Experiment gives bulk SnSe (orthorhombic layered Pmcn, Pnma) a smallest direct gap of 1.05 eV (300 K, polarised white-light reflection/transmission). Calculations on a two-dimensional (2D) nanosheet of orthorhombic SnSe (space group No. 62) (4 layers) with LDA yield a calculated minimum direct band gap of 0.730 eV. With r²SCAN, we obtain for the Al_i^× defect in AgCd2AlTe4 (space group No. 25) (32-atom cell) a mean density of states in a window of roughly ±0.4 eV centred on EF of 0.113 states/eV per atom. In experiments on ZrSi2 (Cmcm), the work function is 3.9 eV. Calculations on the (001) surface of ZrSi2 (space group Cmcm) (7.4 Å film) with LDA yield a work function Φ of 4.53 eV. With HSE06@PBE, we obtain for the (100) surface plane of Ga3PSb2 (space group No. 44) (8.3 Å film) a calculated minimum direct band gap of 1.554 eV. With PBE, we obtain for HfZr2W3N6 (space group No. 143) a mean density of states in a window of roughly ±0.4 eV centred on EF of 0.166 states/eV per atom and a HfWN2–ZrWN2 mixing energy (P-6 endmembers as reference) of -0.198 meV atom⁻¹. With LDA, we obtain for Ga5Al3N3As5 (space group No. 156) a mean density of states in a window of roughly ±0.4 eV centred on EF of 0.073 states/eV per atom. Calculations on Cr3Te (space group Fm-3m) with LDA yield a volume of 12.9 Å³ per atom. With r²SCAN, we obtain for the Os_Mo^× defect in A15 Mo3Os (space group No. 223) (32-atom cell, Mo-rich) a ΔEf of 0.30 eV. With PBEsol, we obtain for the (10-10) surface of TiSe (space group P63/mmc) (5.8 Å film) a work function Φ of 3.91 eV. Calculations on Ag3PdZn4 (space group No. 166) with SevenNet-0 (machine-learned potential) yield an isotropic shear modulus μ (Hill approximation) of 14.50 GPa, a polycrystalline Young's modulus (Hill) of 41.34 GPa, a second-order elastic constant C11 of 102.9 GPa, a second-order elastic constant C12 of 82.29 GPa, a second-order elastic constant C13 of 80.12 GPa and a second-order elastic constant C33 of 157.1 GPa. Calculations on the (110) surface of V2CN (space group P4/mmm) (10.3 Å film) with PBE yield a work function Φ of 4.11 eV. Calculations on the (001) surface plane of gamma-SnF2 (10.3 Å film) with HSE06 (remark: doubtful: the step to a band edge, which was taken from another method's bands, may not hold here) yield an E_vac − E_VBM of 6.18 eV. With SevenNet-0 (machine-learned potential), we obtain for YScAl3N5 (space group Cm) a highest Γ-point phonon frequency of the simulation cell of 674.5 cm-1. With PBEsol, we obtain for the V_Mo^× defect (site 1 of 2) in Mo3CrN4 (space group No. 187) (32-atom cell, from the pure elements) a ΔEf of 1.61 eV. In experiments on LiNbO3 (R3c), the electron affinity is 1.5 eV. Calculations on the (0001) surface of ilmenite-type LiNbO3 (space group R-3) (14.2 Å film) with PBE yield an electron affinity χ of 2.93 eV. With RPBE, we obtain for the (110) surface of TiCoCuAl (space group P4mm) (7.9 Å film) a work function Φ of 3.76 eV. With PBE+D3(BJ), we obtain for the V_Se^× defect in MoSSe (space group No. 187) (24-atom cell, from the pure elements) a ΔEf of 2.86 eV. With PBEsol, we obtain for the N_O defect in Ba2MnMoO6 (space group No. 225) (4.17% N) an average of the 2 shortest interatomic distances from the doping site of 1.869 Å and a volumetric strain based on volume per atom of 1.047 %. With PBEsol, we obtain for a neutral N vacancy (next to 6 Ti) in HfTi2N3 (space group P-3m1) (24-atom cell) a mean radial displacement of the defect's first coordination shell (positive outward) of 0.076 Å and a maximum host-atom displacement of 0.076 Å. Calculations on the (100) surface plane of In2AlAs3 (space group No. 44) (4.2 Å film) with PBEsol yield an average nearest-neighbor distance ⟨dNN⟩ of 2.477 Å, a distance between the top and bottom atomic planes of the slab of 2.715 Å and a minimum interatomic distance of 2.408 Å. Calculations on Y3CdAlS7 (space group No. 173) with LDA (remark: doubtful: it includes the strain energy of another functional's geometry) yield a formation energy of -1.76 eV per atom. With PBE, we obtain for the (11-20) surface plane of PbCdSSe (space group No. 160) (4.2 Å film) a calculated minimum direct band gap of 1.962 eV. Calculations on HfSnS2Se2 (space group No. 6) with PBE+D3(BJ) (remark: without LO-TO splitting) yield a top zone-centre optical mode of 314 cm-1. Calculations on Sb substituting for Se in Al2TeSe (space group P63mc) (1 in 8) with rev-vdW-DF2 (remark: doubtful: the moment doesn't fit the electron count, so bands are partly filled on this k-mesh) yield a M_tot per cell of 0.556 μ_B and a largest local magnetic moment (spin contribution) of 0.061 μ_B.